Formula & Space group & Case & Functional & IPA optical dielectric constant & measured \\
\hline
C$_8$N$_4$S$_8$ & P$\bar{1}$ & gap: HSE06, wavelength: 589, thickness: 500 & r2SCAN+D4 with independent particles and HSE06's gap & 6.36 & - \\
LiCoFeO3 & C2/m & gap: HSE06, wavelength: 589, thickness: 500 & r2SCAN+U with independent particles and HSE06's gap & 4.82 & - \\
Hg$_2$I$_3$Br & Pmm2 & gap: HSE06, wavelength: 589, thickness: 500 & r2SCAN+D3 with independent particles and HSE06's gap & 5.19 & - \\
TlCa$_2$TaO$_6$ & P2$_1$/c & gap: HSE06, wavelength: 589, thickness: 500 & r2SCAN+rVV10 with independent particles and HSE06's gap & 4.42 & - \\
La$_3$Cu$_3$Sb$_4$ & I$\bar{4}$3d & gap: HSE06, wavelength: 589, thickness: 500 & r2SCAN with independent particles and HSE06's gap & 20.54 & - \\
CsBaCrF$_6$ & P6$_3$mc & gap: own, wavelength: 589, thickness: 500 & r2SCAN+U with independent particles and r2SCAN+U's gap & 2.61 & - \\
CdGeP$_2$ & Pna2$_1$ & gap: HSE06, wavelength: 589, thickness: 500 & r2SCAN+D4 with independent particles and HSE06's gap & 9.66 & CdGeP2 (chalcopyrite, I-42d): electronic permittivity = 9.85 \\
Rb2AgInCl6 double perovskite & Fm-3m & gap: HSE06, wavelength: 589, thickness: 500 & r2SCAN+rVV10 with independent particles and HSE06's gap & 3.29 & - \\
NaLi$_2$Zn$_3$P$_3$ & R3m & gap: HSE06, wavelength: 589, thickness: 500 & r2SCAN with independent particles and HSE06's gap & 9.02 & - \\
RbZn$_4$As$_3$ & P4/mmm & gap: HSE06, wavelength: 589, thickness: 500 & r2SCAN with independent particles and HSE06's gap & 10.12 & - \\
CsLu$_3$As$_2$Se$_2$ & R$\bar{3}$m & gap: HSE06, wavelength: 800, thickness: 500 & r2SCAN+rVV10 with independent particles and HSE06's gap & 8.81 & - \\
RaPtI6 & C2/c & gap: HSE06, wavelength: 589, thickness: 500 & r2SCAN+rVV10 with independent particles and HSE06's gap & 7.84 & - \\
zinc-blende MgSe & F-43m & gap: G0W0, wavelength: 589, thickness: 500 & r2SCAN+rVV10 with independent particles and G0W0's gap & 3.97 & MgSe (rock-salt, Fm-3m): electronic permittivity = 5.95 \\
LiPbF3 & P63 & gap: HSE06, wavelength: 589, thickness: 500 & r2SCAN+rVV10 with independent particles and HSE06's gap & 3.14 & - \\
ZrSe$_2$S & P2$_1$/m & gap: HSE06, wavelength: 589, thickness: 500 & r2SCAN+rVV10 with independent particles and HSE06's gap & 9.36 & - \\
zinc blende CdTe & F$\bar{4}$3m & gap: HSE06, wavelength: 589, thickness: 500 & r2SCAN+rVV10 with independent particles and HSE06's gap & 7.17 & electronic permittivity = 7.1 \\